According to HSE06 hybrid DFT, P₄Rh₄S₃Se [R3] has an E_form of -0.93 eV per atom.

According to r2SCAN meta-GGA, H₆KLiNaRh [F4̄3m] has an E_form of -0.41 eV per atom.

At the HSE06 hybrid DFT level, NiRhSb₂Ti₂ [R3m] (remark: doubtful: it includes the strain energy of another functional's geometry) shows an E_form of -0.81 eV per atom.

According to PET-MAD-S 1.6 (machine-learned potential), Ca4Ru4B3C [I4mm] has an E_form of -0.30 eV per atom.

At the DFT (PBEsol) level, Cs2TeO2F4 [C2/m] shows an E_form of -2.11 eV per atom.

At the PET-MAD-S 1.6 (machine-learned potential) level, As₄Ga₄InN [R3m] shows an E_form of -0.34 eV per atom.

According to SCAN+rVV10, La₃NSeTe [P2₁/m] (remark: doubtful: it includes the strain energy of another functional's geometry) has an E_form of -1.84 eV per atom.

At the PET-OMat-S (machine-learned potential) level, AlAu₄Ti₃ [I4/mmm] shows an E_form of -0.42 eV per atom.

According to r2SCAN+D4, InGa3P3As [R3m] has an E_form of -0.42 eV per atom.

At the BEEF-vdW level, PuTe₂ [P4/nmm] (remark: doubtful: it includes the strain energy of another functional's geometry) shows an E_form of -0.99 eV per atom.

According to MACE-MPA-0 (machine-learned potential), Li₂O₄PdZn [P2/m] has an E_form of -1.38 eV per atom.

At the DFT (PBEsol) level, VSe [Pnma] shows an E_form of -0.65 eV per atom.

At the DFT (PBEsol) level, Ca3MgTi4O12 [Pm] shows an E_form of -3.20 eV per atom.

At the MS1 level, Cl₃CsSr [P4/mbm] shows an E_form of -2.46 eV per atom.

At the PET-OMat-S (machine-learned potential) level, Pd₁₀Se₃Sn₂Te [Amm2] (remark: doubtful: it includes the strain energy of another functional's geometry) shows an E_form of -0.42 eV per atom.

According to AM05, Cu2GeS3 [Fdd2] (remark: doubtful: it includes the strain energy of another functional's geometry) has an E_form of -0.29 eV per atom. In experiments on Cu2GeS3 (Cc), the formation enthalpy is -214 kJ/mol, or -0.369 eV per atom (by electromotive force measurements).

According to r2SCAN meta-GGA, Ni₇PtSi₄ [I4̄2m] has an E_form of -0.43 eV per atom.

According to rev-vdW-DF2, Ir₂O₆Sr [P3̄1m] (remark: doubtful: it includes the strain energy of another functional's geometry) has an E_form of -1.41 eV per atom.

At the optPBE-vdW level, La₂RuZn₄ [P4/nmm] (remark: doubtful: it includes the strain energy of another functional's geometry) shows an E_form of -0.36 eV per atom.

According to r2SCAN meta-GGA, Al₃As₂GaIn₂P₄ [Cm] has an E_form of -0.54 eV per atom.

According to r2SCAN+rVV10, Co₂GeSiW [Cmcm] has an E_form of 0.16 eV per atom.

At the r2SCAN+D3(BJ) level, MoNb₂Se₈W [Pmm2] shows an E_form of -0.82 eV per atom.

According to PET-OMAD-S (machine-learned potential), Ir₃RuW₄ [Fmm2] has an E_form of -0.23 eV per atom.

According to r2SCAN+D3(BJ), a two-dimensional crystal of Mo₅Se₉Te [Cm] (1-layer-thick film) has an E_form of -0.62 eV per atom.

At the r2SCAN+rVV10 level, CrRu₃ [Pmmn] shows an E_form of 0.09 eV per atom.

According to optB86b-vdW, CoNi₂Ru [R3̄m] (remark: doubtful: it includes the strain energy of another functional's geometry) has an E_form of 0.14 eV per atom.

At the HSE06+D3(BJ) level, a two-dimensional crystal of Pt₂S₁₀Sn₃ [C2/m] (1-layer-thick film) (remark: doubtful: it includes the strain energy of another functional's geometry) shows an E_form of -0.47 eV per atom.

At the HSE06 hybrid DFT level, AgPt₂Te₃ [P3̄m1] (remark: doubtful: it includes the strain energy of another functional's geometry) shows an E_form of -0.42 eV per atom.

According to MACE-MPA-0 (machine-learned potential), CSc₂ [P3̄m1] has an E_form of -0.47 eV per atom.

According to HSE06 hybrid DFT, Ba4Zn2In [R-3m] (remark: doubtful: it includes the strain energy of another functional's geometry) has an E_form of -0.20 eV per atom.

At the r2SCAN meta-GGA level, NiSi₂Zr₂ [C2/m] shows an E_form of -0.97 eV per atom.

According to optB88-vdW, Bi₃La₄SbY₄ [I4mm] (remark: doubtful: it includes the strain energy of another functional's geometry) has an E_form of -0.76 eV per atom.